Computed values

Compound	Symmetry	Case	lab value	Theory	Remark	Result
Sr$_2$YSbO$_6$	C2/m	-	-	r²SCAN	-	calculated E$_g$ 4.73 eV
3R-CuAlO$_2$	-	-	volume 10.04 Å³/atom (diffraction)	r²SCAN	-	cell volume per atom 9.9 Å³/atom
Ra$_2$LaSbO$_6$	R$\bar{3}$	+0.75% uniaxial deformation along [11$\bar{2}$0]	-	DD-r2SCANH	-	calculated E$_g$ 6.76 eV
Rb$_2$HfCl$_2$I$_4$	C2/m	+1% uniaxial deformation along [100]	-	GGA-PBEsol	-	calculated E$_g$ 2.26 eV
ZnTiF$_6$	Fm$\bar{3}$m	-	-	HISS	-	calculated min. direct gap 7.793 eV
ordered In$_{0.5}$Ga$_{0.5}$Bi	P3m1	-	-	PET-OMAD-S (machine-learned potential)	-	cell volume per atom 34.8 Å³/atom
Rb2InScS4	P-3m1	-	-	r²SCAN	doubtful	orientationally averaged effective hole mass (harmonic average) 0.627 m₀
Rb$_2$SBr$_6$	Fm$\bar{3}$m	-	-	r²SCAN	-	m$_e$* 0.37 m₀
Zr$_4$NiGa	I422	-	-	MACE-MPA-0 (machine-learned potential)	-	G$_H$ 32.07 GPa; modulus of elasticity (Hill average) 87.03 GPa; c$_{11}$ 139.2 GPa; c$_{12}$ 97.47 GPa; c$_{13}$ 76.98 GPa; c$_{33}$ 134.1 GPa
NaAcSbH	P-6m2	-	-	r²SCAN	without LO-TO splitting	highest phonon wavenumber at q = 0 (without LO–TO splitting) 848 cm^-1
MgCu$_2$SiOTe$_3$	Cm	-	-	DFT-LDA	-	heat of formation -0.57 eV atom⁻¹
Ga$_5$AlP$_6$	C222	-	-	GGA-PBEsol	-	calculated E$_g$ 1.47 eV